Benchmark for RbBe2B2O4(BO3) (Pmn21)

Volume. Calculations give 11.51 Å³/atom with DFT-r2SCAN. Experiment gives 11.51 Å³/atom (293 K, diffraction).